Computed values

- face-centered cubic palladium, (111)-oriented surface, 20.1-Å-thick slab: optB86b-vdW E_vac − EF 5.51 eV [expt.: work function 5.55 eV ((111) face)]
- Hf1 N3 Ta1 Ti1 (P3m1, no. 156), (11-20)-oriented surface, 9.2-Å-thick slab: DFT (r2SCAN) E_vac − EF 3.39 eV